First-principles data

formula, space group, system, functional, remark, result, experiment
Al₄PN₃, "P4̄3m, cubic", -, PET-MAD-S 1.6 (machine-learned potential), without LO-TO splitting, top zone-centre optical mode 607 cm⁻¹, -
LiCuBr₂, -, "two-dimensional (2D) nanosheet, uniaxially strained in-plane by -0.5%, normal to a shortest lattice vector", LDA, doubtful: the reference from which the result counts may be unsound, electron affinity (EA) 3.21 eV, -
LiI, "Fm3̄m, cubic", -, PBEsol, -, atomic volume 25.7 Å³ per atom, volume = 27.00 Å³/atom (diffraction)
InAl₅N₆, "P3m1, trigonal", -, PBE, -, theoretical electronic band gap 1.41 eV, -